| formula | symmetry | case | method | remark | result | observed |
|---|---|---|---|---|---|---|
| ScCuS2 | I-42d | shear strain of +3.38% between the [001] and [110] directions | PBEsol | without LO-TO splitting | top optical phonon 365 cm⁻¹ | - |
| ordered SrHf0.5Zr0.5O3 | Pm | - | SevenNet-0 (machine-learned potential) | without LO-TO splitting | top optical phonon 748 cm⁻¹ | - |
| SbBP2 | P3m1 | - | r2SCAN | - | lowest optical phonon at the zone centre (negative if imaginary) -30.74 cm⁻¹ | - |
| LaMgGa2Al | I-4m2 | - | HSE06 | - | volume 21.5 Å³ per atom | - |
| ordered InP0.5As0.5 | R3m | - | HSE06 | - | theoretical smallest direct gap 0.771 eV | - |
| InLuFr2I6 | Fm-3m | - | r2SCAN | - | energy of formation -1.58 eV per atom | - |
| V2Hf2CN3 | Cmmm | - | PET-OMat-S (machine-learned potential) | - | volume 10.6 Å³ per atom | - |
| AlNb2MoC2 | P3m1 | - | r2SCAN | - | theoretical band gap 0.00 eV | - |
| Pd2Ti | I4/mmm | -3% uniaxial deformation along [001] | r2SCAN | - | lowest optical phonon at the zone centre (negative if imaginary) 143.2 cm⁻¹ | - |
| Ga3V2Nb | C2/m | - | r2SCAN | without LO-TO splitting | top optical phonon 279 cm⁻¹ | - |
| LiAl2S3I | Cm | - | PBEsol | doubtful | hole mass (harmonic mean over directions) 0.699 m_e | - |
| TaPt2SSe5 | P3m1 | +0.8% biaxial strain in the (0001) plane | SCAN | - | density of states within about 0.2 eV of the Fermi level 0.251 states/eV per atom | - |
| ordered In0.5Ga0.5P0.5As0.5 | Pmm2 | -2.4% uniaxial deformation along [001] | r2SCAN | - | energy relative to the unstrained cell 3.212 meV/atom; uniaxial stress, positive in tension -1.681 GPa | - |
| Zn4CsP2As | P4/mmm | - | HSE06 | - | energy of formation -0.39 eV per atom | - |
| ZrZnK2S4 | P2/m | - | mBJ | doubtful | mean electron mass 0.78 electron masses | - |
| L12 NiPt3 | - | shear strain of +6.75% between the [110] and [001] directions | r2SCAN | without LO-TO splitting | top optical phonon 223 cm⁻¹ | - |
| ZnPd5V | P4/mmm | - | PBEsol | - | theoretical band gap 0.00 eV | - |
| ZrAgRb2OF5 | I4mm | - | PBEsol | - | mean electron mass 0.56 electron masses | - |
| hcp Ni | P6_3/mmc | shear strain of +4.5% between the [1-100] and [11-20] directions | HSE12 | - | theoretical band gap 0.00 eV | unstrained Ni (Fm-3m): band gap = 0 eV (a metal, no gap) |
| NbHf2Si | P4/mmm | using the Hf2NbGa cell parameters | PBEsol | doubtful | resistivity times mean free path, ρλ (along c) 18.77 10⁻¹⁶ Ω m² | - |
| In2O3 | P31c | - | PBEsol | - | lowest optical phonon at the zone centre (negative if imaginary) -52.59 cm⁻¹ | - |
| PbTe | P6_3/mmc | - | r²SCAN-L | - | theoretical band gap 0.44 eV | PbTe (Fm-3m): band gap = 0.19 eV (12 K) |
| LuLiC | F-43m | - | DD-RSH-CAM | - | theoretical smallest direct gap 1.414 eV | - |
| W3Mo | Cmmm | - | r2SCAN | - | density of states within about 0.2 eV of the Fermi level 0.442 states/eV per atom; mean Fermi velocity 7.747 10⁵ m/s | - |